With r2SCAN, we obtain for wurtzite-derived orthorhombic N<sub>2</sub>SnZn in Pna2<sub>1</sub>, no. 33 a formation energy per atom of -0.08 eV per atom.

With r²SCAN+rVV10, we obtain for cubic LiPtTlZr in F-43m, no. 216 a magnetic moment of 0.00 μ_B/atom.

Calculations on tetragonal BaBr<sub>4</sub>Zn in P-42<sub>1</sub>c, no. 114 with r2SCAN yield a formation energy per atom of -1.79 eV per atom.

With r²SCAN+U, we obtain for Lu2Cr2O7 in I41/a a formation energy per atom of -2.92 eV per atom.

Calculations on hexagonal BEuNi<sub>4</sub> in P6/mmm, no. 191 with PBE yield a magnetic moment of 1.10 μ_B/atom.

With r²SCAN+rVV10, we obtain for VLiRb$_2$Br$_6$ in C2/m, #12 a crystal density of 4.04 g/cm³, a decomposition energy ΔE<sub>d</sub> (compound minus competing phases) of -8 meV per atom and an E<sub>coh</sub> per atom of 3.36 eV per atom.

Experiment gives BeF2 (P3121) a volume of 11.21 Å³/atom (100 K, diffraction). Calculations on quartz-type BeF<sub>2</sub> in P3<sub>1</sub>21, no. 152 with PBE yield an atomic volume of 12.0 Å³ per atom.

With r2SCAN, we obtain for RbPbBr3 in Pnma a magnetic moment of 0.00 μ_B/atom.

When AgBr (Fm-3m) is measured, the band gap is 2.5 eV (powder, UV-vis diffuse reflectance). Calculations on trigonal AgBr in P3m1, no. 156 with HSE06 yield a computed energy gap of 0.40 eV.

With r²SCAN+U, we obtain for rhombohedral F<sub>6</sub>MgNaSc in R3, no. 146 a formation energy per atom of -3.84 eV per atom.

With r2SCAN, we obtain for orthorhombic As<sub>2</sub>MoRbRe in Amm2, no. 38 a computed energy gap of 0.19 eV.

With r2SCAN, we obtain for Rb2AlNbO5 in P-6m2 a computed direct gap E<sub>g</sub>^dir of 3.24 eV.

Calculations on cubic IrMg<sub>2</sub>Sn in F-43m, no. 216 with PBE yield a magnetic moment of 0.00 μ_B/atom.

With r2SCAN, we obtain for hexagonal Co<sub>4</sub>Fe in P6<sub>3</sub>/mmc, no. 194 a crystal density of 8.77 g/cm³, a decomposition energy ΔE<sub>d</sub> (compound minus competing phases) of 107 meV per atom, an E<sub>coh</sub> per atom of 4.70 eV per atom and a density of states at the Fermi energy of 0.61 per eV per atom.

With r2SCAN, we obtain for hexagonal BaC<sub>2</sub>MgO<sub>6</sub> in P6<sub>3</sub>/m, no. 176 a computed direct gap E<sub>g</sub>^dir of 4.86 eV.

Calculations on orthorhombic AgGaS<sub>2</sub> in Pmc2<sub>1</sub>, no. 26 with HSE06 yield a magnetic moment of 0.00 μ_B/atom.

Calculations on tetragonal AlMn<sub>2</sub>Ni<sub>2</sub> in I4/mmm, no. 139 with r2SCAN yield a magnetic moment of 0.00 μ_B/atom.

With r2SCAN, we obtain for orthorhombic O<sub>6</sub>TaTlW in Imma, no. 74 a crystal density of 7.96 g/cm³, a decomposition energy ΔE<sub>d</sub> (compound minus competing phases) of 19 meV per atom and an E<sub>coh</sub> per atom of 6.33 eV per atom.

Calculations on tetragonal Li<sub>2</sub>MnO<sub>2</sub> in P4<sub>2</sub>/nmc, no. 137 with r2SCAN yield a largest site-resolved magnetic moment of 3.92 μB, a magnetisation μ<sub>0M</sub> of 0.00 T and an energy change from FM to the most stable non-FM ordering of -174.8 meV per magnetic atom.

Calculations on orthorhombic HfMg<sub>2</sub>O<sub>4</sub> in Imma, no. 74 with r²SCAN+U yield a formation energy per atom of -3.35 eV per atom.

Calculations on trigonal Cl<sub>3</sub>NaV in P312, no. 149 with r²SCAN+U yield a computed energy gap of 3.32 eV.

In experiments on S3Y2 (P21/m), the volume is 23.57 Å³/atom (293 K, diffraction). Calculations on orthorhombic S<sub>3</sub>Y<sub>2</sub> in Fddd, no. 70 with r2SCAN yield an atomic volume of 26.1 Å³ per atom.

With r2SCAN, we obtain for A15 GeV<sub>3</sub> (remark: the magnetic order is undecided) a magnetic moment of 0.12 μ_B/atom.

Calculations on rhombohedral AlF<sub>6</sub>Gd in R-3, no. 148 with r2SCAN yield an atomic volume of 14.8 Å³ per atom.

With r²SCAN+D4, we obtain for triclinic Cl<sub>5</sub>FOP<sub>2</sub> in P-1, no. 2 a formation energy per atom of -1.33 eV per atom.

Calculations on orthorhombic AgBaMg in Pnma, no. 62 with PBE yield an atomic volume of 31.2 Å³ per atom.

Measurements on FeLaO4Sr (K2NiF4 type, I4/mmm) find an ordered moment of 4.96 μB (single crystal, for Fe). With r2SCAN, we obtain for tetragonal FeLaO<sub>4</sub>Sr in I4mm, no. 107 a largest site-resolved magnetic moment of 3.71 μB, a magnetisation μ<sub>0M</sub> of 0.00 T and an energy change from FM to the most stable non-FM ordering of -249 meV per magnetic atom.

With PBE, we obtain for Cs2Na2Te in P63/mmc a formation energy per atom of -0.53 eV per atom.

With PBE, we obtain for orthorhombic Rb<sub>2</sub>Se<sub>3</sub> in Cmc2<sub>1</sub>, no. 36 a magnetic moment of 0.00 μ_B/atom.

With r2SCAN, we obtain for orthorhombic FeSbV in Cmcm, no. 63 a computed energy gap of 0.00 eV.

Calculations on rhombohedral Br<sub>6</sub>LiSb in R-3, no. 148 with r²SCAN+rVV10 yield a magnetic moment of 0.00 μ_B/atom.

With GW (G0W0 from HSE06), we obtain for rhombohedral FKO<sub>4</sub>Ru in R3, no. 146 a computed energy gap of 4.88 eV.